indium chromium fluoride (In2CrF8) (space group C2/m); r2SCAN+U and HSE06; electronic dielectric constant 2.32; ionic dielectric constant 3.87; refractive index n 1.52; birefringence Δn 0.043; reflectance in the transparent region below the gap 0.043; electronic polarisability 10.7 Å³ per formula unit
TlBSe3 (space group Cc); HSE06 + SOC; intrinsic S(900 K) along the σ_max axis -736 μV K⁻¹; thermopower S at 900 K (undoped, direction of second-highest electrical conductivity) -491 μV K⁻¹; intrinsic thermopower along the third most conductive direction at 900 K 75 μV K⁻¹
Ba2Ca2As2O (space group I4/mmm), hole carriers; r2SCAN + SOC (remark: The undoped crystal's own electrons and holes change the coefficient by 10 μV/K or more up to 10¹⁸ per cm³ at 900 K, and the second set's often at heavier doping and lower temperature too. Those values hang on the gap, and on giving electrons and holes the same relaxation time. r2SCAN usually makes a gap too narrow. HSE06 gives these bands a gap of 0.97 eV); (PF/τ)_max (300 K) 3.3 ×10¹⁰ W/(m K² s); (PF/τ)_max (600 K) 9.8 ×10¹⁰ W/(m K² s); (PF/τ)_max (900 K) 23 ×10¹⁰ W/(m K² s)
ordered Cd0.8Zn0.2Se (space group R3m); r²SCAN (remark: signs depend on the cell's orientation); second-order nonlinear coefficient d33 43.4 pm/V; second-order nonlinear coefficient d22 -24.3 pm/V; second-order nonlinear coefficient d31 -15.5 pm/V
BaNi(PO4)2 (space group P-3), T = 600 K; r2SCAN+U; lattice thermal conductivity 2.6 W/(m·K); isotope-pure lattice thermal conductivity (LTC) 2.6 W/(m·K); lattice thermal conductivity κL for 100 nm grains 2.2 W/(m·K); lattice thermal diffusivity 0.89 mm²/s; volumetric heat capacity at constant volume 2.93 MJ/(m³ K); Cv-weighted anharmonic phonon linewidth as % of frequency 4.1
barium bismuth tantalum oxide (Ba2BiTaO6) (space group R-3); r²SCAN; ωLO,max 641 cm^-1
spinel CuRh2Se4; r²SCAN; intraband plasma frequency Ωp 2.0 eV; rms Fermi velocity 0.18 ×10⁶ m/s; spin-summed density of states at the Fermi energy 0.86 per eV per atom; electron-phonon coupling parameter λep 0.83; transport electron-phonon coupling constant 0.83; phonon energy at 50% of the integrated transport EPC strength λtr 12 meV; vs experiment: electron–phonon coupling constant 0.64 (cubic spinel, ceramic, by McMillan's formula, specific heat and Tc)
lutetium copper oxide (LuCuO2) (space group P63/mmc), T = 600 K; r²SCAN; frequency below which phonons contribute 50% of κL 47 cm^-1; frequency below which phonons contribute 90% of κL 131 cm^-1
CaTaAsO6 (space group P-31c), T = 300 K; r²SCAN; lattice thermal conductivity along the a axis within a single 100 nm grain 4.8 W/(m·K); phonon thermal conductivity in the b direction inside one 100 nm grain 4.8 W/(m·K); intragrain lattice thermal conductivity along c for a grain size of 100 nm 2.3 W/(m·K)
EuZnAsF (space group P4/nmm); r²SCAN; heat of formation -2.06 eV/atom
neodymium cobalt platinum oxide (Nd2CoPtO6) (space group P21/c); r2SCAN+U; 1D u_rms(Nd) at 298 K 0.071 Å; 1D u_rms(Co) at 298 K 0.070 Å; 1D u_rms(Pt) at 298 K 0.056 Å; 1D u_rms(O) at 298 K 0.082 Å
Ag2CdSnS4 (space group Pmn21); r2SCAN + SOC (remark: The undoped crystal's own electrons and holes change the coefficient by 10 μV/K or more up to 10¹⁹ per cm³ at 900 K, and the second set's often at heavier doping and lower temperature too. Those values hang on the gap, and on giving electrons and holes the same relaxation time. r2SCAN usually makes a gap too narrow. HSE06 gives these bands a gap of 1.41 eV); Seebeck coefficient S (undoped, DOS scattering, 600 K) -623 μV K⁻¹; Seebeck coefficient S (undoped, DOS scattering, 900 K) -408 μV K⁻¹
scandium copper silicide (ScCuSi) (space group Pnma), hole carriers; r2SCAN + SOC (remark: The undoped crystal's own electrons and holes change the coefficient by 10 μV/K or more up to 10²¹ per cm³ at 300 K, up to 10²¹ at 600 K and up to 10²¹ at 900 K, and the second set's often at heavier doping and lower temperature too. Those values hang on the overlap, and on giving electrons and holes the same relaxation time. r2SCAN can close a real gap. HSE06 gives these bands no gap); thermoelectric power (TEP) at 300 K with doping of 1e+18 per cubic centimetre 9 μV K⁻¹; thermoelectric power (TEP) at 300 K with doping of 1e+19 per cubic centimetre 9 μV K⁻¹; thermoelectric power (TEP) at 300 K with doping of 1e+20 per cubic centimetre 9 μV K⁻¹; thermoelectric power (TEP) at 300 K with doping of 1e+21 per cubic centimetre 11 μV K⁻¹
niobium rhodium gallium antimonide (Nb2Rh2GaSb) (space group I-42d); r²SCAN; maximum squared thickness-shear coupling factor 1.0 %; highest transverse thin-film piezoelectric coefficient e31,f 0.53 C/m²; maximum energy harvesting figure of merit 1.0 GPa
cubic inverse perovskite Ca3SiO, conduction-band electrons; r2SCAN + SOC (remark: The undoped crystal's own electrons and holes change the coefficient by 10 μV/K or more up to 10¹⁸ per cm³ at 300 K, up to 10¹⁹ at 600 K and up to 10¹⁹ at 900 K, and the second set's often at heavier doping and lower temperature too. Those values, of which some even have their sign reversed, hang on the gap, and on giving electrons and holes the same relaxation time. r2SCAN usually makes a gap too narrow. HSE06 gives these bands a gap of 0.46 eV); thermoelectric power (TEP) at 900 K with doping of 1e+18 per cubic centimetre 32 μV K⁻¹; thermoelectric power (TEP) at 900 K with doping of 1e+19 per cubic centimetre -65 μV K⁻¹; thermoelectric power (TEP) at 900 K with doping of 1e+20 per cubic centimetre -140 μV K⁻¹
Sc9In3N2 (space group P-3m1); r²SCAN; pressure coefficient of the highest-frequency mode 8.5 cm-1/GPa; −∂ln ν/∂ln V for the topmost phonon mode 1.70; minimum of −∂ln ωi/∂ln V over modes with ωi ≥ 50 cm-1 0.88; bulk modulus 91 GPa